Computed values

| crystal | space group | system | method | result | experimental value |
|---|---|---|---|---|---|
| orthorhombic ordered In0.25Al0.75P | Amm2, orthorhombic | - | GLLB-SC | electron effective mass m* 0.35 m_e | - |
| Sc2CrNi9 | P4/mmm | +0.5% uniaxial strain along [001] | PET-OMat-S (machine-learned potential) | strain energy per atom 0.123 meV/atom; stress along the uniaxial loading direction (positive for tension) 0.675 GPa | - |
| tetragonal KCsSe | P4/nmm, tetragonal | - | M08-HX | calculated Eg^dir 4.404 eV; median ħω of optical transitions 7.939 eV | - |
| hexagonal Ga2Ni2S5 | P63/mmc, hexagonal | - | rev-vdW-DF2 | volume 17.9 Å^3/atom | - |
| tetragonal Ir2ZrSi2 | I4/mmm, tetragonal | - | SevenNet-l3i5 (machine-learned potential) | bulk elastic modulus 222 GPa | - |
| tetragonal Au2Nb3 | I4/mmm, tetragonal | - | PBEsol | volume 17.3 Å^3/atom | volume = 17.34 Å³/atom (diffraction) |
| Sr2Zn2As3 | C2/m | - | r2SCAN | length of lattice vector a 16.29 Å; unit cell dimension b 4.282 Å; c 11.97 Å; mass per unit volume 5.241 g/cm^3; average nearest-neighbor distance 2.699 Å; interaxial angle β in the conventional cell 126.3 degrees | a = 16.212, b = 4.275, c = 11.955 Å (on the paper's own axes) |
| monoclinic Al6NiCuRh4 | C2/m, monoclinic | - | PBEsol | θD from the mean sound velocity 433.2 K | - |